First-principles data

With LAK, we obtain for a 2D sheet of ordered MoSe1.5Te0.5 (remark: doubtful: it includes the strain energy of another functional's geometry) a heat of formation of -0.5 eV per atom.
With DFT (PBE), we obtain for H4Li2Pd (I4/mmm) a heat of formation of -0.3 eV per atom.
With DFT-LDA, we obtain for 1T-TiSe2 (P-3m1) a heat of formation of -1.2 eV per atom.
Experiment gives ZrAl3 (I4/mmm) a formation enthalpy of -196 kJ/mol (Knudsen effusion). Calculations on tetragonal zirconium trialuminide with DFT (PBEsol) yield a heat of formation of -0.5 eV per atom.
Calculations on C2SiTi (P63mc) with DFT (PBE) yield a heat of formation of -0.1 eV per atom.
With MACE-MPA-0 (machine-learned potential), we obtain for CaMnZn2 (P4/nmm) (remark: doubtful: it relaxed to a cell whose proportions differ from the given one's by over 8%) a heat of formation of 0.1 eV per atom.
With PBE+D3(BJ), we obtain for InGaSe2 (R3m) a heat of formation of -0.5 eV per atom.
Calculations on N6Sc5Y (C2/m) with DFT-LDA (remark: doubtful: it includes the strain energy of another functional's geometry) yield a heat of formation of -2.3 eV per atom.
With r2SCAN+D3(BJ), we obtain for ordered Sn0.5Ge0.5Bi2Se4 (Cm) a heat of formation of -0.4 eV per atom.
Calculations on Ge2N2O (Cmc21) with MACE-MPA-0+D3(BJ) (machine-learned potential) yield a heat of formation of -0.7 eV per atom.
Calculations on Pd5Pt3 (I4/mmm) with PET-OMat-S (machine-learned potential) yield a heat of formation of 0.0 eV per atom.
In experiments on TlS (I4/mcm), the formation enthalpy is -52.72 kJ/mol (298 K). Calculations on tetragonal TlS (I4/mcm) with r2SCAN meta-GGA yield a heat of formation of -0.3 eV per atom.
Calculations on RhRu2 (P-3m1) with PET-MAD-S 1.6 (machine-learned potential) yield a heat of formation of 0.1 eV per atom.
With DFT (PBEsol), we obtain for Si2CGe (R3m) (remark: doubtful: it includes the strain energy of another functional's geometry) a heat of formation of 0.3 eV per atom.
Calculations on Hf3SSe5 (Cm) with PET-OMAD-S+D3(BJ) (machine-learned potential) yield a heat of formation of -1.4 eV per atom.
With PET-OMAD-S (machine-learned potential), we obtain for ordered In0.2Ga0.4Al0.4As (R3m) a heat of formation of -0.3 eV per atom.
With PET-OMat-S (machine-learned potential), we obtain for AgAuNi2 (C2/m) a heat of formation of 0.2 eV per atom.
With DFT-LDA, we obtain for ordered Ga0.8Al0.2P0.8As0.2 (Cm) (remark: doubtful: it includes the strain energy of another functional's geometry) a heat of formation of -0.4 eV per atom.
Calculations on ordered SrHf0.5Ti0.5O3 (I4/m) with SevenNet-l3i5 (machine-learned potential) yield a heat of formation of -3.3 eV per atom.
Calculations on Bi3Cl12Y (Im-3m) with PET-MAD-S 1.6 (machine-learned potential) yield a heat of formation of -1.4 eV per atom.
With DFT (PBEsol), we obtain for AgAs2BaRh (I-4m2) (remark: doubtful: it includes the strain energy of another functional's geometry) a heat of formation of -0.4 eV per atom.
With DFT (PBEsol), we obtain for a 2D sheet of Nb3S6Se2Sn a heat of formation of -0.8 eV per atom.
Calculations on Al4InN10Sc4Y (P-1) with PET-OMAD-S (machine-learned potential) yield a heat of formation of -1.4 eV per atom.
Calculations on Au4GeKSn (Ima2) with PET-OMAD-S (machine-learned potential) yield a heat of formation of -0.2 eV per atom.